Computed values

Crystal	Symmetry	Case	Theory	Remark	Result	expt.
CoNi3	P63/mmc	-	PBEsol	-	crystal density 9.389 g/cm³; mean nearest-neighbour distance 2.441 angstrom; lattice parameter along the a axis 4.897 angstrom; cell length c 4.002 angstrom; shortest interatomic distance involving Ni 2.438 angstrom	-
LiScS$_2$	#156	on the lattice of LiAlS2	MACE-MPA-0 (machine-learned potential)	without LO-TO splitting	highest Γ-point phonon frequency 450 cm-1	-
Y$_2$PF$_3$	#65	-	HSE06@PBE	-	computed E$_g$ (direct) 1.927 eV	-
Sr2TiRuO6	P4/mmm	-	LDA	doubtful: it includes the strain energy of another functional's geometry	formation energy -2.9 eV atom⁻¹	-
Ga$_3$In$_2$P$_5$	#160	-	r2SCAN+rVV10	-	computed E$_g$ (direct) 1.058 eV	Ga0.6In0.4P (alloy, F-43m): optical gap = 1.85 eV (approximate, 3.5-4 nm film made by ion implantation on GaP(111), optical absorption)
SnSi$_4$C$_5$	#156	+0.5% biaxial strain in the (11-20) plane	MACE-MPA-0+D3(BJ) (machine-learned potential)	-	cell volume per atom 11 Å^3/atom	-
LaAlH$_6$	#166	+0.5% biaxial strain in the (0001) plane	PBEsol	-	cell volume per atom 9 Å^3/atom	-
Ga$_2$CS	#160	-	AM05	without LO-TO splitting	highest Γ-point phonon frequency 626 cm-1	-
Ti$_3$Si$_5$C$_8$	#81	-	PET-OMAD-S (machine-learned potential)	-	formation energy -0.1 eV atom⁻¹	-
TiCo6Ge3Si3	P-6m2	at 6 GPa	r²SCAN	-	computed E$_{gap}$ 0.0 eV	-
half-Heusler MnPdSb	-	-	PBEsol	-	incompressibility 112 GPa	-
Co$_3$Fe	#12	-	SevenNet-0 (machine-learned potential)	-	cell volume per atom 11 Å^3/atom	-
PdAuAg$_6$	#123	-1.6% biaxial strain in the (001) plane	LAK	-	average DOS within approximately ±0.2 eV of the Fermi level 0.231 states/eV per atom	-
Na2Mn2AsSb	P4mm	-2.4% uniaxial strain along [110]	PBEsol	-	cell volume per atom 21 Å^3/atom	-
cubic LiNbO$_3$	-	-	PET-OMat-S (machine-learned potential)	-	softest optical mode frequency at q = 0 (negative if unstable) -241.7 cm-1	-
alpha-PbO	-	-	HSE06	-	computed E$_{gap}$ 1.9 eV	band gap = 1.9 eV (tetragonal alpha-PbO, optical measurement)
B$_6$N$_5$P	#189	at 6 GPa	rev-vdW-DF2	-	computed E$_g$ (direct) 0.474 eV	-
P2Se3	Pnma	-	PBE+D3(BJ)	-	formation energy 0.0 eV atom⁻¹	-
Ir$_2$RhAl$_3$	#123	-	PBE	-	formation energy -1.0 eV atom⁻¹	-
wurtzite GaAs	-	-2.4% uniaxial strain along [1-100], other dimensions held	PBEsol	-	computed E$_g$ (direct) 0.423 eV	unstrained GaAs (zincblende, F-43m): band gap = 1.43 eV
CdI2	-	sheet, +3% biaxial strain in its plane	HSE06@PBE	-	EA 3.6 eV	-
Ti2N	R-3m	-	PBEsol	-	ρ$_{0λ}$ within the basal plane 10.02 10⁻¹⁶ Ω m²; (ρλ)_c 7.009 10⁻¹⁶ Ω m²	-
AlCl3	-	sheet, +2% biaxial strain in its plane	r²SCAN	-	valence band maximum below the vacuum level 8.4 eV	-
NiWS$_3$Se	#156	at 3 GPa	PBE	-	average DOS within approximately ±0.2 eV of the Fermi level 0.413 states/eV per atom	-